First-principles data

[HSE] CsPbBr3 (cesium lead bromide) in Cmcm, No. 63: computed smallest direct gap = 3.709 eV
[HSE] HgZnTe2(100) surface in Pmn2_1, No. 31, 6.6 Å film: computed smallest direct gap = 1.918 eV
[SG4] SrCu2SiS4 in I-42m, No. 121: computed smallest direct gap = 1.472 eV [measured: SrCu2SiS4 (P31): smallest direct gap 3.4 eV (powder, diffuse reflectance)]
[PBEsol+D3(BJ)] LiSrBi(100) surface in P4/nmm, No. 129, 9.6 Å film: computed smallest direct gap = 0.291 eV
[GGA-PBEsol] corundum-type gallium oxide(0001) surface, 4.5 Å film: computed smallest direct gap = 2.441 eV [measured: bulk Ga2O3 (α (corundum), R-3c): smallest direct gap 5.3 eV]
[HSE] CoSBr in C2/m, No. 12: computed smallest direct gap = 1.992 eV
[HISS] Ga4AlN3P2 in C2, No. 5: computed smallest direct gap = 3.018 eV, directional harmonic mean hole mass ⟨1/m_h*⟩⁻¹ = 0.489 m₀
[HSE] InGaPSb(100) surface in Pmm2, No. 25, 14.7 Å film: computed smallest direct gap = 0.911 eV